First-principles data

w-BN, (11-20) surface plane, 5.1 Å thick film by SCAN → ionization potential (IP) 6.86 eV
HfMoN2 (P-6m2) by LAK → density of states N(E) averaged over approximately E_F ± 0.4 eV 0.395 states/eV per atom
Ga2Al2N2AsP (P2), C substituting for P, 1 in 4 by DFT (PBE) (remark: doubtful) → density of states N(E) averaged over approximately E_F ± 0.4 eV 0.166 states/eV per atom
Ti2CN (P4/mmm), (110) surface, 6.4 Å film by PW91 (remark: doubtful: it includes the strain energy of another functional's geometry) → surface energy γ 1.50 J m-2
Ge2N2O (Cmc2_1), (110) surface plane, 14.8 Å thick film by DFT (PBEsol) → electron affinity (EA) 4.47 eV
cubic BaSnO3 (Pm-3m) by SevenNet-l3i5 (machine-learned potential) → cell volume per atom 14.7 Å3/atom; vs observed: volume 13.87 Å³/atom (diffraction)
TiSe2O6 (P21/c), Ta substituting for Ti, 1 in 4 by DFT (PBE) (remark: doubtful) → total magnetization of the cell 1 Bohr magnetons
HfZrN2Cl2 (R3m), sheet, 1 layer by optB88-vdW → ionization potential (IP) 6.97 eV
TaCuAl10 (P-1), neutral aluminum vacancy defect (next to 9 Al and 3 Cu), 36-site supercell by DFT (PBEsol) → average nearest-neighbor outward relaxation at the defect site -0.024 angstrom, maximum host-atom displacement 0.157 angstrom
4H-Ag (P63/mmc), (0001) surface, 7.1 Å film by MS2 → density of states N(E) averaged over approximately E_F ± 0.2 eV 0.302 states/eV per atom
TiO2(B) (C2/m), (001) surface plane, 18.8 Å thick film by DFT (PBEsol) → ionization potential (IP) 6.96 eV; vs observed: TiO2 (P42/mnm): ionisation energy 7.36 eV (single crystal, (001) face, photoelectron spectroscopy)
L12 Au3Li, (111) surface plane, 11.5 Å thick film by PW91 (remark: doubtful: it includes the strain energy of another functional's geometry) → surface energy γ 0.65 J m-2
Ca12N4As3P (Pm) by DFT (PBEsol) → density 3.175 g/cm³, average nearest-neighbor distance 2.500 angstrom, a 6.625 angstrom, b-axis length 9.420 angstrom, length of lattice vector c 6.643 angstrom, conventional unit-cell parameter β 90.01 °
CdSnS3 (R-3), thallium-on-cadmium substitution, substitution level 1/6 by DFT (PBE) (remark: doubtful: the moment doesn't fit the electron count, so bands are partly filled on this k-mesh) → total magnetization of the cell 0.875 Bohr magnetons, largest single-site spin moment (m_max) 0.139 Bohr magnetons
Sb2STe2, 2D form by revPBE (remark: doubtful) → ionization potential (IP) 5.61 eV
hcp Pt, (10-10) surface plane, 9.6 Å thick film by DFT (PBE) → average nearest-neighbor distance 2.738 angstrom, height difference between the highest and lowest nuclei in the film 7.131 angstrom, smallest interatomic separation 2.722 angstrom
Al4SnO8 (C2/m), chlorine-on-oxygen substitution (next to 4 Al), substitution level 1/24 by DFT (r2SCAN) → calculated largest energy gap near the Fermi level 3.768 eV, calculated energy gap between occupied and unoccupied states 0.000 eV
4Hc-TaSe2, 2D form, 2 layers thick by PBE+D3(BJ) → average nearest-neighbor distance 2.597 angstrom, geometric thickness (center to center of the outermost atoms) 9.575 angstrom, average layer spacing d_avg 6.202 angstrom
SnSiO4 (Pc), N substituting for O (site 3 of 4), 6.25% N by DFT (PBEsol) (remark: doubtful) → calculated largest energy gap near the Fermi level 1.650 eV
CaSn (Cmcm) by PET-MAD-S 1.6 (machine-learned potential) → cell volume per atom 30.4 Å3/atom
purple plague (AuAl2) (Fm-3m), (111) surface, 10.4 Å film by DFT-LDA → density of states N(E) averaged over approximately E_F ± 0.2 eV 0.550 states/eV per atom
Ta2Se (P4/nmm), Hf substituting for Ta (8-fold site), 1 in 16 by r²SCAN+D3(BJ) → a 3.377 angstrom, length of lattice vector c 9.908 angstrom, mean dopant–neighbour distance over the 8 closest atoms 2.818 angstrom, change in cell volume per atom 0.573 %
ZrTaCN (R3m), niobium-on-tantalum substitution, +4.5% equibiaxial strain parallel to (0001), Nb doping level 14.3% by DFT (PBE) → density of states N(E) averaged over approximately E_F ± 0.4 eV 0.343 states/eV per atom
MnFe2Al (Immm), gallium-on-aluminum substitution, in-plane biaxial strain of +0.75%, (100) orientation (pseudocubic {110}), 1-in-8 substitution by DFT (PBEsol) → a 3.945 angstrom, b-axis length 3.990 angstrom, length of lattice vector c 5.628 angstrom, mean dopant–neighbour distance over the 8 closest atoms 2.435 angstrom, change in cell volume per atom 0.021 %